Calculations on RbLiZrF6 (P312) with GGA-PBEsol (remark: without LO-TO splitting) yield a top optical phonon of 569 cm⁻¹.
With r²SCAN, we obtain for KLaTi2O6 (C2/m) (-1% uniaxial strain along [010]) an energy relative to the unstrained cell of 0.832 meV/atom and a uniaxial stress, positive in tension of -1.581 GPa.
Calculations on Mg2Sc2MoWO8 (C2/m) with GGA-PBEsol (remark: not the ground state; without LO-TO splitting) yield a top optical phonon of 661 cm⁻¹.
Calculations on TiTaAl4 (Amm2) with GGA-PBEsol yield a bulk modulus of 130 GPa.
With rev-vdW-DF2, we obtain for LiScNiSi (F-43m) (+2.4% biaxial strain in the (001) plane) a theoretical band gap of 0.60 eV.
With PET-MAD-S 1.6 (machine-learned potential), we obtain for orthorhombic lanthanum gallate (Pnma) (remark: without LO-TO splitting) a top optical phonon of 694 cm⁻¹.
Calculations on TiIn3 (I4/mmm) with HSE12s yield a bulk modulus of 84 GPa.
With DD-RSH-CAM, we obtain for magnesium cyanamide (P63/mmc) a theoretical smallest direct gap of 6.855 eV.
Calculations on hcp copper with r²SCAN yield a density of 9.180 g/cm³, a mean distance to the nearest neighbour of 2.533 Å, a lattice constant a of 2.534 Å, a lattice constant c of 4.135 Å and a mean distance from the Cu site to its 12 nearest neighbours of 2.533 Å. As measured, Cu (phase not stated) has a density of 8.95 g/cm³ (4.2 K, OFHC).
Calculations on Ba2N2H (C2/c) with vdW-DF2 (remark: without LO-TO splitting) yield a top optical phonon of 1102 cm⁻¹.
With PET-OMat-S+D3(BJ) (machine-learned potential), we obtain for BeCu2Br4 (I-42m) a shear modulus (Hill average) of 12.31 GPa, a Young's modulus (Hill average) of 32.73 GPa, an elastic constant C11 of 42.05 GPa, an elastic constant C12 of 20.93 GPa, an elastic constant C13 of 29.89 GPa and an elastic constant C33 of 46.40 GPa.
Calculations on SrMgS2O8 (R-3) ((0001) plane strained biaxially by +3%) with r²SCAN yield a volume of 12.1 Å³ per atom.
With GGA-PBEsol, we obtain for Al2BP3 (Imm2) (+1.5% biaxial strain in the (001) plane) a lattice constant a of 3.638 Å, a lattice constant b of 11.10 Å, a lattice constant c of 5.184 Å, a density of 2.502 g/cm³, a mean distance to the nearest neighbour of 2.124 Å and a shortest distance from Al to its first shell of neighbours of 2.339 Å.
Calculations on dicobalt silicide (Fm-3m) ((001) plane strained biaxially by +1%) with r²SCAN (remark: doubtful) yield a net moment of 0.34 μB per atom.
With optB88-vdW, we obtain for Cs2PoI6 (I4/m) a volume of 46.0 Å³ per atom. Experiment gives Cs2PoI6 (Fm-3m) a volume of 45.52 Å³/atom (diffraction).
With GGA-PBEsol, we obtain for ordered Mg1.5Zn0.5IrSi (P3m1) an energy of formation of -0.56 eV per atom.
With r²SCAN, we obtain for niobium subcarbide (P-3m1) a lattice constant a of 3.133 Å, a lattice constant c of 4.983 Å, a density of 7.754 g/cm³ and a mean distance to the nearest neighbour of 2.197 Å. Measurements on it find a = 3.128, c = 4.974 Å (Mo2C type, pseudohexagonal) and a density of 7.85 g/cm³ (Mo2C type, x-ray).
Calculations on Sc2AuAg3 (P4mm) with HSE yield a density of states within about 0.2 eV of the Fermi level of 0.301 states/eV per atom.
With r²SCAN, we obtain for cristobalite-type aluminium phosphate (I-4) (uniaxial strain ε = +1.5% along [100]) a lowest optical phonon at the zone centre (negative if imaginary) of 112.8 cm⁻¹.
Calculations on Nb2Ti3Ir (R-3m) (lattice parameters set to Zr2Ti3Ir values) with HSE (remark: without LO-TO splitting) yield a top optical phonon of 383 cm⁻¹.
With r2SCAN+D3(BJ), we obtain for KRbCdFCl3 (Imm2) a mean electronic relative permittivity of 2.580 and a long-wavelength refractive index (mean over directions) of 1.606.
With HSE06+BSE, we obtain for ordered Mg0.75Zn0.25O (P3m1) ((0001) plane strained biaxially by +1.5%) a binding energy of the lowest direct exciton of 0.649 eV, an energy of the lowest bright exciton of 3.178 eV and a refractive index at 589 nm with excitons of 1.879.
Calculations on ordered Cd0.2Zn0.8Se (I-4m2) with HSE yield a theoretical band gap of 2.07 eV. Experiment gives Cd0.2Zn0.8Se (alloy, zincblende, F-43m) a band gap of 2.37 eV (film, 300 K, spectroscopic ellipsometry).
Calculations on LaCa4Mg (P4/mmm) with GGA-PBEsol yield an elastic constant C44 of 16.72 GPa, a Drude plasma energy (mean over directions) of 2.891 eV, a Drude plasma energy (in the basal plane) of 3.262 eV, a Drude plasma energy (along c) of 1.947 eV, a resistivity times mean free path, ρλ (mean over directions) of 16.93 10⁻¹⁶ Ω m² and a resistivity times mean free path, ρλ (in the basal plane) of 14.26 10⁻¹⁶ Ω m².